First-principles data

[MACE-MPA-0 (machine-learned potential)] FeLiF6 in P312, #149: minimum optical phonon frequency ω_min at the Γ point (imaginary modes negative) = 74.52 cm-1
[rVV10] SnZrSe2Te2 in P2/m, #10: minimum optical phonon frequency ω_min at the Γ point (imaginary modes negative) = 22.90 cm-1
[MS2] HfVS3Se in P3m1, #156: calculated energy gap = 0.00 eV
[HSE06+D3(BJ)] MoNbTa2S8 in Pmm2, #25: volume = 17.9 Å3/atom
[r²SCAN] lead hafnium oxide in R-3, #148 (remark: doubtful: two programs disagree under PBEsol): lattice thermal conductivity in the c direction at 300 K = 0.986 W/(m K)
[r²SCAN] Ba2GeSe4 in Ama2, #40: volume = 32.9 Å3/atom; vs experiment: Ba2GeSe4 (P21/m): volume 30.72 Å³/atom (diffraction)
[r²SCAN] AgKC2N2 in C2/m, #12: static dielectric constant κ = 3.5
[HSE03] B5N2As3 in R3m, #160, at 3 gigapascals (remark: doubtful): calculated smallest direct gap = 0.232 eV
[Stillinger-Weber (force field)] Zn4CdSe4Te in Imm2, #44: B0 = 65 GPa
[PET-OMAD-S (machine-learned potential)] HfTa2C2 in C2/m: max. Γ phonon freq. (computed cell) = 694.9 cm-1
[LDA] In2H2I3Br in Fmm2, #42: mh* (harmonic average over directions) = 0.425 m_0
[GGA-PBEsol] RhNi2Sn in P4/mmm: minimum optical phonon frequency ω_min at the Γ point (imaginary modes negative) = 122.9 cm-1
[LDA] BeCd2Se3 in Cc: ΔEf = -0.61 eV atom⁻¹
[r²SCAN] AuBaAs2 in Cmcm, #63: volume = 25.1 Å3/atom
[HSE] GaRhRuHf in F-43m, #216, ε_biax = +1.5% in the (001) plane: volume = 15.4 Å3/atom
[GGA-PBEsol] PbLiCa in I4/mmm, #139: ΔEf = -0.42 eV atom⁻¹
[WC] PbSr3Se4 in P4/mmm, #123: calculated energy gap = 1.23 eV
[HSE] In4ZnSb4S in R3m, #160: ΔEf = -0.27 eV atom⁻¹
[r²SCAN] rock-salt strontium monoselenide, ε_biax = -2.4% in the (001) plane: calculated density = 4.662 g/cm3, average nearest-neighbor distance = 3.063 Å, shortest bond length from Se to its first coordination sphere = 3.063 Å, longest Se bond length in the first coordination shell = 3.162 Å, lattice strain Δd/d0 of the (001) planes = 0.726 %; vs experiment: unstrained SrSe (Fm-3m): density 4.54 g/cm³
[TPSS] face-centered cubic palladium, ε_biax = -0.75% in the (111) plane: density of states N(E) averaged over approximately EF ± 0.2 eV = 2.184 states/eV per atom, average vF = 2.935 10⁵ m/s, direction-averaged Drude plasma frequency = 7.372 eV, in-plane Drude plasma frequency = 7.483 eV, free-carrier plasma energy in the c direction = 7.144 eV, orientation-averaged ρλ product = 4.208 10⁻¹⁶ Ω m²; vs experiment: unstrained Pd (Fm-3m): plasma energy 5.46 eV (Drude fit by eye to infrared optical constants), plasma energy 5.67 eV (from infrared Drude fit, optical)
[LDA] Al3InSnO8 in Cm (remark: doubtful: it includes the strain energy of another functional's geometry): excess enthalpy over a mechanical mixture of C2/m In4SnO8 and C2/m Al4SnO8 = 18.33 meV/atom
[LC-ωPBE] antifluorite dilithium telluride in Fm-3m, #225, ε_biax = -1% in the (001) plane: calculated smallest direct gap = 8.683 eV, E_strain = 1.022 meV/atom, average in-plane stress (σxx + σyy)/2 (tensile > 0) = -0.624 GPa
[r²SCAN] HgMgSe2 in P3m1, #156, using the MgHgS2 cell parameters (remark: without LO-TO splitting): ω_max(Γ) = 348 cm-1
[r²SCAN] SiGe in Imm2, #44: minimum optical phonon frequency ω_min at the Γ point (imaginary modes negative) = 108.4 cm-1
[GGA-PBEsol] VZr2HfN4 in Pmmm, #47: polycrystalline P-wave velocity = 7.231 km/s, S-wave velocity of the polycrystalline material = 4.179 km/s, ΘD (elastic) = 620.5 K
[vdW-DF3-opt2] Mg5Hf in Cmmm, #65: volume = 21.8 Å3/atom
[LAK] TiAs in P63/mmc: volume = 17.7 Å3/atom
[rVV10] V3Ta3Se4 in Amm2, #38: density of states N(E) averaged over approximately EF ± 0.4 eV = 0.857 states/eV per atom, Hill-averaged shear modulus GH = 36.09 GPa, VRH Young's modulus = 92.81 GPa, excess enthalpy over a mechanical mixture of I4/mmm Ta3Se2 and I4/mmm V3Se2 = 19.94 meV/atom, polycrystalline Poisson's ratio ν (Hill average) = 0.286
[r2SCAN+rVV10] Cr8Nb3Ta in P-4m2, #115: density of states N(E) averaged over approximately EF ± 0.4 eV = 1.018 states/eV per atom
[GGA-PBEsol] Ga2GeTe in I-42d, #122: Hill-averaged shear modulus GH = 30.21 GPa, VRH Young's modulus = 75.80 GPa, c11 = 79.01 GPa, c12 = 38.24 GPa, c13 = 36.91 GPa
[LDA] RhPdNb6 in Pm-3, #200: ΔEf = -0.23 eV atom⁻¹
[HSE] IrRu5Nb2 in Amm2, #38: calculated energy gap = 0.00 eV